DFT (PBEsol) predicts that the (11-20) surface of wurtzite ZnS in P63mc (7.7 Å film) has an electron affinity χ of 3.7 eV. As measured, ZnS (phase not stated) has an electron affinity of 3.82 eV (300 K). DFT-LDA gives mohite (dicopper tin trisulfide) a ΔH_f of -0.4 eV atom⁻¹. When Cu2SnS3 (Cc) is measured, the formation enthalpy is -263.8 kJ/mol (powder, measured enthalpy of 2CuS + SnS reaction). r2SCAN meta-GGA predicts that a CoNiSi₂(010) slab in No. 31 (15.6 Å film) has a computed electronic band gap of 0.0 eV. DFT (PBE) gives a HfPdBi(110) slab in No. 107 (11.9 Å film) a surface energy γ of 1.0 J/m^2. DFT (PBEsol) gives a GeSiCSn(11-20) slab in No. 156 (3.7 Å film) a surface energy γ of 0.8 J/m^2. DFT (PBE) predicts that a boron nitride(110) slab in No. 216 (11.5 Å film) has an electron affinity χ of 4.2 eV. As measured, BN (cubic, F-43m) has an electron affinity of -0.3 eV. r2SCAN meta-GGA gives S substituting for N (site 2 of 4) in Zr8CN7 in P-1 (1 in 14) a ΔE_sub of 2.0 eV. DFT (PBE) gives Rb₃Bi in No. 194 (remark: doubtful) a density of states N(E) averaged over approximately E_F ± 0.2 eV of 0.082 states/eV per atom.